We ran SevenNet-0 (machine-learned potential) on HgSbSe2 [#166] and found that its elastic constant C44 is 7.50 GPa, its VRH Poisson's ratio is 0.405, its longitudinal sound speed in the polycrystalline material is 2.878 km/s, its polycrystalline shear wave velocity is 1.149 km/s and its Debye temperature derived from elastic moduli is 130.9 K.
When cubic vanadium(III) nitride is calculated with AM05, the elastic constant C44 is 129.3 GPa, the VRH Poisson's ratio is 0.283, the longitudinal sound speed in the polycrystalline material is 9.457 km/s, the polycrystalline shear wave velocity is 5.202 km/s and the Debye temperature derived from elastic moduli is 845.6 K. Experimentally, VN (Fm-3m) has a Debye temperature of 527 K (NaCl type, 298 K, diffraction, X-ray Debye-Waller factors). Experimentally, VN (Fm-3m) has a C44 of 133 GPa (film, line-focus acoustic microscopy) and a Poisson's ratio of 0.256 (film, VRH average of measured elastic constants).
We ran MACE-MPA-0 (machine-learned potential) on In3Te2S [I4/mmm] and found that its elastic constant C44 is 10.49 GPa, its VRH Poisson's ratio is 0.325, its longitudinal sound speed in the polycrystalline material is 3.039 km/s, its polycrystalline shear wave velocity is 1.548 km/s and its Debye temperature derived from elastic moduli is 168.0 K.
When Ti2MoNi [#123] is calculated with EAM (force field), the elastic constant C44 is 87.53 GPa, the VRH Poisson's ratio is 0.312, the longitudinal sound speed in the polycrystalline material is 5.720 km/s, the polycrystalline shear wave velocity is 2.990 km/s and the Debye temperature derived from elastic moduli is 399.4 K.
When chalcopyrite CdSnAs2 [I-42d] is calculated with DFT-PBEsol, the elastic constant C44 is 30.67 GPa, the VRH Poisson's ratio is 0.312, the longitudinal sound speed in the polycrystalline material is 3.912 km/s, the polycrystalline shear wave velocity is 2.043 km/s and the Debye temperature derived from elastic moduli is 224.0 K. In experiments on it, the transverse speed of sound is 2.06 km/s and the Debye temperature is 234 K (from data near 4 K, thermal conductivity).
We ran SevenNet-0 (machine-learned potential) on ThSbS [P4/nmm] and found that its elastic constant C44 is 18.04 GPa, its VRH Poisson's ratio is 0.357, its longitudinal sound speed in the polycrystalline material is 3.860 km/s, its polycrystalline shear wave velocity is 1.820 km/s and its Debye temperature derived from elastic moduli is 206.7 K.
We ran SevenNet-l3i5+D3(BJ) (machine-learned potential) on SbAlSe2Te [#160] and found that its elastic constant C44 is 19.96 GPa and its VRH Poisson's ratio is 0.329.
When wurtzite indium mononitride [#186] is calculated with DFT-PBE (remark: doubtful), the elastic constant C44 is 45.86 GPa, the VRH Poisson's ratio is 0.312, the estimated Vickers hardness (empirical correlation) is 7.843 GPa, the longitudinal sound speed in the polycrystalline material is 5.353 km/s, the polycrystalline shear wave velocity is 2.795 km/s and the Debye temperature derived from elastic moduli is 368.8 K. When InN (P63mc) is measured, the Vickers hardness is 11.2 GPa and the Debye temperature is 660 K (wurtzite, calorimetric, calorimetry). When InN (P63mc) is measured, the C44 is 55 GPa (film, grazing-incidence inelastic x-ray scattering).
When Pt3Ni3Sn2 [#115] is calculated with PET-OMat-S (machine-learned potential), the elastic constant C44 is 63.98 GPa.
When Li2ClBr [#166] is calculated with SevenNet-0 (machine-learned potential), the elastic constant C44 is 14.24 GPa, the VRH Poisson's ratio is 0.261, the longitudinal sound speed in the polycrystalline material is 4.141 km/s, the polycrystalline shear wave velocity is 2.356 km/s and the Debye temperature derived from elastic moduli is 293.0 K.
We ran PET-OMat-S (machine-learned potential) on Ti2Ta2Al5Ni [P4mm] and found that its elastic constant C44 is 112.3 GPa, its VRH Poisson's ratio is 0.273, its longitudinal sound speed in the polycrystalline material is 5.745 km/s, its polycrystalline shear wave velocity is 3.211 km/s and its Debye temperature derived from elastic moduli is 425.9 K.
When La2MnSiO6 [#123] is calculated with MACE-MPA-0 (machine-learned potential), the elastic constant C44 is 39.25 GPa, the VRH Poisson's ratio is 0.328, the longitudinal sound speed in the polycrystalline material is 6.115 km/s, the polycrystalline shear wave velocity is 3.096 km/s and the Debye temperature derived from elastic moduli is 454.1 K.
When ScTaGeO [#187] is calculated with MACE-MPA-0 (machine-learned potential), the elastic constant C44 is 49.82 GPa.
When LaYAl2O6 [#123] is calculated with MACE-MPA-0+D3(BJ) (machine-learned potential), the elastic constant C44 is 140.9 GPa.
We ran DFT-PBEsol on PtIn2 [#225] and found that its elastic constant C44 is 32.69 GPa, its VRH Poisson's ratio is 0.370, its longitudinal sound speed in the polycrystalline material is 3.707 km/s, its polycrystalline shear wave velocity is 1.681 km/s and its Debye temperature derived from elastic moduli is 202.8 K.
When Sn2SSe [#166] is calculated with DFT-PBEsol, the elastic constant C44 is 52.72 GPa, the VRH Poisson's ratio is 0.265, the longitudinal sound speed in the polycrystalline material is 4.278 km/s, the polycrystalline shear wave velocity is 2.420 km/s and the Debye temperature derived from elastic moduli is 271.9 K.
When TlBiS2 [P63/mmc] is calculated with SevenNet-0 (machine-learned potential), the elastic constant C44 is 12.65 GPa, the VRH Poisson's ratio is 0.331, the longitudinal sound speed in the polycrystalline material is 2.750 km/s, the polycrystalline shear wave velocity is 1.383 km/s and the Debye temperature derived from elastic moduli is 152.2 K.
When Rb2Cs2PCl [#166] is calculated with PET-MAD-S 1.6 (machine-learned potential), the elastic constant C44 is 6.82 GPa, the VRH Poisson's ratio is 0.276, the longitudinal sound speed in the polycrystalline material is 2.491 km/s, the polycrystalline shear wave velocity is 1.385 km/s and the Debye temperature derived from elastic moduli is 128.4 K.
We ran SevenNet-0 (machine-learned potential) on RuCo3Si8 [R-3m] and found that its elastic constant C44 is 26.33 GPa, its VRH Poisson's ratio is 0.461, its longitudinal sound speed in the polycrystalline material is 5.876 km/s, its polycrystalline shear wave velocity is 1.584 km/s and its Debye temperature derived from elastic moduli is 226.4 K.
We ran PET-OMAD-S (machine-learned potential) on tantalum disilicide [#139] and found that its elastic constant C44 is 143.5 GPa, its VRH Poisson's ratio is 0.247, its longitudinal sound speed in the polycrystalline material is 5.866 km/s, its polycrystalline shear wave velocity is 3.400 km/s and its Debye temperature derived from elastic moduli is 461.6 K. In the lab, TaSi2 (P6222) shows a Poisson's ratio of 0.19 (295 K, resonant ultrasound) and a Debye temperature of 552 K (from elastic constants, resonant ultrasound).
We ran SevenNet-l3i5 (machine-learned potential) on Pb2ZrTiO6 [P4/mmm] and found that its elastic constant C44 is 69.07 GPa, its VRH Poisson's ratio is 0.293, its longitudinal sound speed in the polycrystalline material is 5.824 km/s, its polycrystalline shear wave velocity is 3.151 km/s and its Debye temperature derived from elastic moduli is 437.6 K.
When BaSrCdAs2 [#156] is calculated with PET-MAD-S 1.6 (machine-learned potential), the elastic constant C44 is 22.87 GPa.
When zinc monoselenide [#225] is calculated with revPBE, the elastic constant C44 is 35.34 GPa.
We ran PET-OMAD-S (machine-learned potential) on NbMo2 [#164] and found that its elastic constant C44 is 91.72 GPa, its VRH Poisson's ratio is 0.349, its longitudinal sound speed in the polycrystalline material is 5.726 km/s, its polycrystalline shear wave velocity is 2.758 km/s and its Debye temperature derived from elastic moduli is 366.6 K.